With r2SCAN, we obtain for HgCrO₄ in #14 a V/N of 14 A^3/atom.

With r2SCAN, we obtain for Cu₂ZnGe₂ in #156 a V/N of 16 A^3/atom.

Calculations on SrCa₂RuH₈ in #164 with r2SCAN yield a V/N of 12 A^3/atom.

With r2SCAN+rVV10, we obtain for Bi in #220 (no spin) a V/N of 31 A^3/atom. In experiments on Bi (R-3m), the volume is 35.38 Å³/atom (diffraction).

Calculations on HfN in #194 with r2SCAN yield a V/N of 12 A^3/atom. When HfN (Fm-3m) is measured, the volume is 11.53 Å³/atom (diffraction).

With r2SCAN+U, we obtain for V₂MoO₄ in #74 a V/N of 12 A^3/atom.

With r2SCAN+rVV10, we obtain for PbTiO₄ in #61 a V/N of 11 A^3/atom.

Calculations on Bi₂PdHfSe₆ in #1 with r2SCAN+rVV10 yield a V/N of 27 A^3/atom.

With HSE06+D3, we obtain for V₂MoO₇ in #4 a V/N of 10 A^3/atom.

Calculations on SiO₂ in #122 with r2SCAN yield a V/N of 15 A^3/atom. In the lab, SiO2 (P3121) shows a volume of 12.58 Å³/atom (diffraction).

Calculations on CaAg₂HfO₄ in #15 with r2SCAN yield a V/N of 15 A^3/atom.

Calculations on Sc₂TiAl in #57 with r2SCAN yield a V/N of 20 A^3/atom.

With r2SCAN+rVV10, we obtain for TiSbTe4 in P3 a V/N of 31 A^3/atom.

With r2SCAN+rVV10, we obtain for Ga₂GeTe₄ in #1 a V/N of 32 A^3/atom.

With r2SCAN, we obtain for MnFePt₂ in #123 a V/N of 14 A^3/atom.

With r2SCAN, we obtain for In₉B in #2 a V/N of 25 A^3/atom.

Calculations on ScCo₂Sn in #139 with r2SCAN yield a V/N of 15 A^3/atom. In experiments on ScCo2Sn (Fm-3m), the volume is 14.81 Å³/atom (diffraction).

Calculations on Sr₂ZnO₃ in #62 with r2SCAN yield a V/N of 15 A^3/atom.

With r2SCAN, we obtain for ordered FeGa₀.₅Al₀.₅ in #139 a V/N of 13 A^3/atom.

With r2SCAN, we obtain for LaRhH₃ in #221 a V/N of 11 A^3/atom.

Calculations on HgBeO₂ in #33 with r2SCAN+rVV10 yield a V/N of 11 A^3/atom.

Calculations on BaMo₂O₇ in #14 with r2SCAN yield a V/N of 14 A^3/atom.

Calculations on BaY₃InSi₂ in #26 with PBEsol yield a V/N of 27 A^3/atom.

Calculations on In2GeSe2 in R3m with r2SCAN+rVV10 yield a V/N of 28 A^3/atom.

Calculations on Li6NI3 in Fm-3m with r2SCAN yield a V/N of 22 A^3/atom.

Calculations on FePtInO₅ in #8 with r2SCAN+U yield a V/N of 11 A^3/atom.

With r2SCAN+rVV10, we obtain for NbTeF2 in P4/mmm a V/N of 18 A^3/atom.

Calculations on Sc₃O₅ in #1 with r2SCAN yield a V/N of 12 A^3/atom.

With r2SCAN, we obtain for L12 FeNi₃ a V/N of 11 A^3/atom. In experiments on it, the volume is 11.14 Å³/atom (diffraction).

With r2SCAN, we obtain for Ti4MoN4 in I4/m a V/N of 10 A^3/atom.

With r2SCAN, we obtain for LiBaSr₂Sc₂GaAs₂O₅ in #74 a V/N of 17 A^3/atom.

Calculations on ZnV3O6 in P1 with r2SCAN+U yield a V/N of 10 A^3/atom.